Within r²SCAN, Cd<sub>2</sub>SnSiBi<sub>4</sub> (I-4) is found to have a volume per atom of 35.9 Å³ per atom.
GaPt<sub>2</sub>Mg (I4/mmm) was studied in HSE06, where its electronic density of states near the Fermi level (within about 0.2 eV) equals 0.169 states/eV per atom and its ⟨v<sub>F</sub>⟩ equals 13.26 10⁵ m/s.
Within AM05, Ni<sub>3</sub>IrCo<sub>5</sub> (P31m) is found to have an electronic density of states near the Fermi level (within about 0.2 eV) of 1.237 states/eV per atom, a spin polarization near the Fermi level of -36.39 % and a largest local spin magnetic moment μ<sub>spin</sub> of 1.675 Bohr magnetons.
NiMoTiHf (F-43m) was studied in r²SCAN, where its electronic density of states near the Fermi level (within about 0.2 eV) equals 0.477 states/eV per atom, its ⟨v<sub>F</sub>⟩ equals 3.489 10⁵ m/s, its ħω_p (directional average) equals 3.314 eV and its direction-averaged ρλ equals 17.70 10⁻¹⁶ Ω m².
Ra2AsI (R-3m) was studied in HLE17 (remark: doubtful), where its harmonic mean of the directional hole effective masses equals 1.950 mₑ.
Within r2SCAN+rVV10, TiIrPtNi (Pmmm) is found to have a volume per atom of 13.5 Å³ per atom.
ZnFe<sub>3</sub> (P-6m2) was studied in PBEsol, where its volume per atom equals 10.6 Å³ per atom.
Within HSE06, Ga3NPAs (P3m1) (at 15 GPa) is found to have an electronic density of states near the Fermi level (within about 0.2 eV) of 0.053 states/eV per atom.
Lu<sub>2</sub>La<sub>4</sub>O<sub>9</sub> (P-3m1) was studied in r²SCAN, where its lowest optical phonon frequency at Γ (imaginary shown as negative) equals 47.35 1/cm.
Within PET-OMat-S (machine-learned potential), Cu<sub>6</sub>Ag<sub>2</sub>PtIr (Pm) is found to have a formation enthalpy of 0.06 eV atom⁻¹.
Ga<sub>2</sub>Ag<sub>2</sub>S<sub>3</sub>Se (R3m) was studied in BEEF-vdW, where its formation enthalpy equals -0.14 eV atom⁻¹.
Within r²SCAN, SrBaFr<sub>2</sub>F<sub>6</sub> (Fm-3m) is found to have a lowest optical phonon frequency at Γ (imaginary shown as negative) of -64.59 1/cm.
In<sub>3</sub>Al<sub>2</sub>P<sub>2</sub>Bi<sub>3</sub> (R3m) was studied in PBEsol, where its volume per atom equals 30.2 Å³ per atom.
Within DD-r2SCANH, zinc blende beryllium oxide ((001) in-plane biaxial strain of +3%, no out-of-plane cell relaxation) is found to have a calculated bandgap of 10.21 eV. Experiment gives unstrained BeO (wurtzite, P63mc) a band gap of 10.6 eV.
MoPd<sub>4</sub> (R-3m) was studied in optB86b-vdW, where its electronic density of states near the Fermi level (within about 0.2 eV) equals 0.759 states/eV per atom.
Within PBEsol, Zn<sub>2</sub>MgO<sub>3</sub> (I-4m2) (external pressure of 4 GPa) is found to have a lowest optical phonon frequency at Γ (imaginary shown as negative) of 112.9 1/cm, a lattice thermal conductivity (κ<sub>xx</sub> + κ<sub>yy</sub> + κ<sub>zz</sub>)/3 at 300 K of 31.42 W/m·K, a κ<sub>ph</sub>(300 K) perpendicular to the c axis of 34.84 W/m·K and an isotropic average of the lattice thermal conductivity tensor at 300 K in the absence of isotopic disorder of 34.07 W/m·K.
GaNiIrLi (Imm2) was studied in BEEF-vdW, where its electronic density of states near the Fermi level (within about 0.4 eV) equals 0.401 states/eV per atom.
Within LDA, WCu5 (R32) is found to have a volume per atom of 11.9 Å³ per atom.
AlCo<sub>3</sub>Sc<sub>2</sub> (R-3m) was studied in AM05, where its electronic density of states near the Fermi level (within about 0.2 eV) equals 1.187 states/eV per atom.
Within HSE06, Tl<sub>3</sub>TeBr (C2/m) (biaxial ε<sub>∥</sub> = -3%, (100) plane) is found to have a lowest optical phonon frequency at Γ (imaginary shown as negative) of 12.75 1/cm.
Within HSE06, AuLa<sub>2</sub>LiO<sub>2</sub>S<sub>2</sub> (P-4m2) is found to have a calculated minimum direct energy gap of 2.435 eV.
AlPdAgZr (F-43m) was studied in PBEsol (remark: without LO-TO splitting), where its maximum zone-center phonon frequency (no LO-TO splitting) equals 229 1/cm.
Al<sub>2</sub>ZnCa (R-3m) was studied in PET-OMAD-S (machine-learned potential), where its volume per atom equals 21.5 Å³ per atom.
Within HSE06, BaCa2SeO6 (R-3) (+1% biaxial strain in the (0001) plane) is found to have a calculated bandgap of 4.52 eV.
Al<sub>2</sub>CuLiSe<sub>4</sub> (I-42m) was studied in PBEsol, where its volume per atom equals 21.8 Å³ per atom.
Within GFN1-xTB (tight binding), Sn<sub>5</sub>Ge<sub>4</sub>Si (Imm2) is found to have a B<sub>0</sub> of 65 GPa.
Within rVV10, SnMo2S5Se (Cm) (-1% biaxial strain in the (001) plane) is found to have an E<sub>strain</sub> of 1.245 meV/atom and a mean in-plane stress σ<sub>∥</sub> (positive = tensile) of -0.965 GPa.
CuW<sub>5</sub> (Cmmm) was studied in PBEsol, where its volume per atom equals 15.2 Å³ per atom.
TaCs3Se2Po2 (No. 42) was studied in HSE06, where its calculated bandgap equals 2.35 eV.
AlGaInYP<sub>4</sub> (Pm) was studied in HSE06, where its calculated minimum direct energy gap equals 1.964 eV and its harmonic mean of the directional hole effective masses equals 0.828 mₑ.
Hf2TiRh3 (P4/mmm) was studied in r²SCAN, where its electronic density of states near the Fermi level (within about 0.2 eV) equals 0.909 states/eV per atom, its basal-plane Drude plasma energy ħω_p equals 5.312 eV and its (ρλ)_ab equals 7.753 10⁻¹⁶ Ω m².
RuRh (Pmma) was studied in HSE06, where its calculated bandgap equals 0.00 eV.